Simulation summary

Compound & Symmetry & System & Method & Remark & Result & lab value \\
\hline
tetragonal AlRbSe2 & I4/mcm, No. 140 & - & LDA & - & hole mass (harmonic mean over directions) 0.587 m_e & - \\
NaCa2PO & P4/mmm & - & LDA & - & formation energy -1.90 eV per atom & - \\
tetragonal MoSiSb & P4/nmm, No. 129 & - & PET-MAD-S 1.6 (machine-learned potential) & - & lowest optical phonon at the zone centre (negative if imaginary) 105.5 cm⁻¹ & - \\
trigonal SnPbK2P2 & P3m1, No. 156 & - & LAK & - & volume 31.6 Å³ per atom & - \\
AgCuSc2S4 & I-42m & - & GGA-PBEsol & - & elastic constant C33 74.67 GPa; elastic constant C44 10.39 GPa; highest zone-centre vibration of the computed cell 348.0 cm⁻¹; Poisson's ratio (Hill average) 0.434; longitudinal speed of sound in a polycrystal 4.782 km/s; transverse speed of sound in a polycrystal 1.637 km/s & - \\
trigonal Sn2Ir2Cd & P-3m1, No. 164 & - & r²SCAN & - & lowest optical phonon at the zone centre (negative if imaginary) 72.07 cm⁻¹ & - \\
polar orthorhombic hafnium(IV) oxide & Pca21, No. 29 & -1% (001) biaxial strain & r²SCAN & - & lowest optical phonon at the zone centre (negative if imaginary) 125.4 cm⁻¹; mean lattice thermal conductivity at 300 K 13.18 W/(m K); mean lattice thermal conductivity at 300 K with a single isotope of each element 13.22 W/(m K) & unstrained HfO2 (monoclinic, P21/c): thermal conductivity 1.14 W/(m K) \\
orthorhombic SnGaAgSc & Pmmm, No. 47 & - & r²SCAN & - & calculated band gap 0.00 eV & - \\
tetragonal lutetium monotelluride & P4/nmm, No. 129 & - & LDA & - & volume 25.1 Å³ per atom & LuTe (Fm-3m): volume 26.48 Å³/atom (diffraction) \\
tetragonal CaSr2SbBr2Cl & P4/mmm, No. 123 & - & HSE & - & formation energy -1.98 eV per atom & - \\
CsAgHfF6 & P312 & - & optB88-vdW & - & volume 21.3 Å³ per atom & - \\
rhombohedral Al2GaInO6 & R-3, No. 148 & uniaxially strained by +1% along [0001] & GGA-PBEsol & without LO-TO splitting & highest zone-center phonon 680 cm⁻¹ & - \\
cubic aluminum orthoniobate & F-43m, No. 216 & - & GGA-PBEsol & - & bulk modulus 95 GPa & - \\
monoclinic AlGaZn2 & C2/m, No. 12 & under 4 GPa & MACE-MPA-0 (machine-learned potential) & - & volume 15.6 Å³ per atom & - \\
orthorhombic ditantalum pentoxide & Pmmn, No. 59 & under 10 GPa & HSE & - & calculated band gap 3.70 eV & Ta2O5 (phase not stated) at ambient pressure: band gap 4.0 eV \\
monoclinic Li3Rb2I5 & C2/m, No. 12 & - & GGA-PBEsol & - & hole mass (harmonic mean over directions) 0.880 m_e; shear modulus (Hill average) 6.29 GPa; Young's modulus (Hill average) 16.17 GPa; highest zone-centre vibration of the computed cell 310.2 cm⁻¹; Poisson's ratio (Hill average) 0.286; longitudinal speed of sound in a polycrystal 2.316 km/s & - \\
tetragonal AuMoZr2 & P4/mmm, No. 123 & [100]–[001] shear strain: +2.25% & GGA-PBEsol & - & density of states within about 0.2 eV of the Fermi level 0.776 states/eV per atom; mean Fermi velocity 3.927 10⁵ m/s; energy relative to the unstrained cell 1.033 meV/atom; shear stress 0.860 GPa & - \\
cubic InIrTaLi & F-43m, No. 216 & - & SCAN & - & volume 15.4 Å³ per atom & - \\
tetragonal Ca3PIBr2 & P4/mmm, No. 123 & - & r²SCAN & without LO-TO splitting & highest zone-center phonon 237 cm⁻¹ & - \\
SrSe4 & Cmmm & - & r²SCAN & - & formation energy -0.79 eV per atom & - \\
rhombohedral SnZn2SiO6 & R3, No. 146 & +3.6% (11-20) biaxial strain & GGA-PBEsol & - & lowest optical phonon at the zone centre (negative if imaginary) 85.75 cm⁻¹; mean electronic relative permittivity 4.725; long-wavelength refractive index (mean over directions) 2.174 & - \\
chalcopyrite copper gallium ditelluride & - & - & PBEsol+U & - & volume 26.8 Å³ per atom & - \\
Nb2TaTiSi2 & Immm & - & PET-OMat-S (machine-learned potential) & - & volume 16.3 Å³ per atom & - \\
tetragonal Al2CuTi & P4/mmm, No. 123 & - & GGA-PBEsol & - & bulk modulus 126 GPa & - \\
monoclinic ZnHgCd2Se4 & Cm, No. 8 & - & HSE & - & formation energy -0.67 eV per atom & - \\
rhombohedral Al5In2N4As3 & R3m, No. 160 & - & r²SCAN & - & density of states within about 0.4 eV of the Fermi level 0.191 states/eV per atom & - \\
B3 beryllium telluride & - & - & LDA & - & static dielectric constant 8.5 & - \\
cubic Ca3SbBr3 & Pm-3m, No. 221 & - & GGA-PBEsol & - & lowest optical phonon at the zone centre (negative if imaginary) 42.26 cm⁻¹; mean electronic relative permittivity 5.404; long-wavelength refractive index (mean over directions) 2.325; birefringence (extraordinary less ordinary index) 0.000 & - \\
trigonal PdCsO6Cl & P312, No. 149 & - & LDA & doubtful & hole mass (harmonic mean over directions) 5.165 m_e & - \\
Zr3Mg2 & R-3m & - & TM & - & volume 21.9 Å³ per atom & - \\
tetragonal V2LuLaO8 & I-4m2, No. 119 & -0.5% (001) biaxial strain & r²SCAN & - & strain normal to the (001) plane 0.281 % & - \\
cubic CoCrTa2 & Fm-3m, No. 225 & same cell size and shape as Ta2CrRu & GAM & without LO-TO splitting & highest zone-center phonon 257 cm⁻¹ & - \\